First-principles data

compound, space group, system, functional, ionization energy [eV], measured
NaCdPS4, I-4, "(100) surface plane, 12.8 Å film", HSEsol, 6.8, -
Zn2CdO3, Cmc21, "(110) surface plane, 10.1 Å film", LDA+U, 6.3, -
rocksalt gallium(III) nitride, -, "(110) surface plane, 13.4 Å film", GGA-PBEsol, 4.7, GaN (P63mc): ionisation energy = 7.5 eV (p-type; sum of electron affinity and band gap)
orthorhombic tin(II) selenide, Pnma, "free-standing 2D crystal, 2 layers", DFT-LDA, 4.8, "SnSe (orthorhombic (GeS-type, Pnma)): ionisation energy = 4.92 eV ((100) face, XPS secondary cut-off)"
SnGeO4, Pmmm, "(001) surface, 9.8 Å film", HSE03, 7.7, -
strontium zirconium oxide, C2/c, "(110) surface plane, 11.1 Å film", HSE, 5.6, -
Sc2MoO6, P42/mnm, "(001) surface plane, 4.6 Å film", GGA-PBEsol, 4.5, -
ordered LiTe0.5S1.5, P21/c, "(010) surface plane, 5.7 Å film", HSE, 5.5, -